fluorite-type cobalt disilicide [Fm3̄m, No. 225], -2% [111] uniaxial strain
functional: GFN1-xTB (tight binding)
volume: 14 Å³/atom
measured: unstrained CoSi2 (Fm-3m): volume 12.87 Å³/atom (diffraction)

LaScSi₂O₇ [C2, No. 5], under biaxial strain of +0.8% in the (010) plane
functional: PBE
volume: 13 Å³/atom

Pd₅NiSi₃ [Amm2, No. 38]
functional: PBEsol
volume: 13 Å³/atom

GeBi₄Te₇ [P3̄m1, No. 164], at 6 gigapascals
functional: rVV10
volume: 31 Å³/atom

LaRhAs [I4₁md, No. 109], -1.5% [110] uniaxial strain
functional: PET-OMat-S (machine-learned potential)
volume: 22 Å³/atom
measured: unstrained LaRhAs (I41md): volume 21.84 Å³/atom (diffraction)

SnGeS₂ [Pmn2₁, No. 31]
functional: rVV10
volume: 24 Å³/atom

Ga₂Al₂PSb₃ [Pm, No. 6]
functional: PBEsol
volume: 27 Å³/atom

hexagonal close-packed rhodium, at 4.5 gigapascals
functional: PBEsol
volume: 13 Å³/atom
measured: Rh (Fm-3m) at ambient pressure: volume 13.75 Å³/atom (diffraction)

NaAgGa₂S₄ [C2/m, No. 12], at 1 gigapascals
functional: PET-OMAD-S+D3(BJ) (machine-learned potential)
volume: 17 Å³/atom

Ni3C [Pnma], +2.4% uniaxial strain along [001]
functional: r²SCAN
volume: 9 Å³/atom

KNi2Se2 [I4/mmm]
functional: PBEsol
volume: 19 Å³/atom
measured: volume 20.49 Å³/atom (diffraction)

Cu2SnS3 [Cm]
functional: PBEsol
volume: 20 Å³/atom
measured: Cu2SnS3 (Cc): volume 20.06 Å³/atom (293 K, diffraction)

Mg₅ZnO₆ [Cmmm, No. 65]
functional: PBEsol
volume: 9 Å³/atom

Ca₂H₂ClBr [P4mm, No. 99], under biaxial strain of -2% in the (001) plane
functional: optB88-vdW
volume: 18 Å³/atom

39R-SiC [R3m], -1.5% biaxial strain in the (11-20) plane
functional: MACE-MPA-0 (machine-learned potential)
volume: 10 Å³/atom
measured: unstrained SiC (P3m1): volume 10.34 Å³/atom (diffraction)

Bi₂Se₃ (bismuth selenide) [Pnma, No. 62], under biaxial strain of -2.4% in the (010) plane
functional: GFN1-xTB (tight binding)
volume: 25 Å³/atom
measured: unstrained Bi2Se3 (Pnma): volume 28.11 Å³/atom (diffraction)

Cu₂SSe [P3m1, No. 156], under biaxial strain of +2% in the (0001) plane
functional: PET-OMat-S (machine-learned potential)
volume: 19 Å³/atom

SbAlPAs [Pmn2₁, No. 31]
functional: PET-OMat-S (machine-learned potential)
volume: 26 Å³/atom

ScB₂N₃ [Cm, No. 8], under biaxial strain of +1% in the (001) plane
functional: SevenNet-0 (machine-learned potential)
volume: 9 Å³/atom

Fe₂Co₃Ni₃ [P4̄m2, No. 115], under biaxial strain of -2.4% in the (001) plane
functional: PBEsol
volume: 10 Å³/atom

delta-Al₃Ni₂, -0.8% [0001] uniaxial strain
functional: PBE
volume: 14 Å³/atom

TiVCo₂Si₂ [Pmn2₁, No. 31], under biaxial strain of -1.5% in the (001) plane
functional: r²SCAN
volume: 12 Å³/atom

K₂Ge₂Cl₃Br₃ [P4̄m2, No. 115]
functional: LDA
volume: 28 Å³/atom

tetragonal cesium superoxide [I4/mmm, No. 139], under biaxial strain of -1.2% in the (001) plane
functional: LDA
volume: 20 Å³/atom
measured: unstrained CsO2 (I4/mmm): volume 24.55 Å³/atom (diffraction)

Si₅Ge₃ [P4̄3m, No. 215], at 1.5 gigapascals
functional: Tersoff (force field)
volume: 21 Å³/atom

Ir₂Si [P6₃/mmc, No. 194], at 10 gigapascals
functional: LDA
volume: 13 Å³/atom

A15 trimolybdenum silicide [Pm3̄n, No. 223]
functional: r²SCAN
volume: 15 Å³/atom
measured: volume 14.64 Å³/atom (diffraction)

InTi₂S₄I [P4/mmm, No. 123]
functional: PBEsol
volume: 26 Å³/atom

Ni₂Cu₃Al₃ [P4mm, No. 99]
functional: PBEsol
volume: 12 Å³/atom

PbGe [P6₃mc, No. 186]
functional: PBE
volume: 34 Å³/atom

BiS₂ (bismuth disulfide) [C2/m, No. 12]
functional: r2SCAN+D4
volume: 24 Å³/atom

GeSb₂Te₄ (GST124) [R3̄m, No. 166], under biaxial strain of +2.4% in the (0001) plane
functional: PBEsol
volume: 29 Å³/atom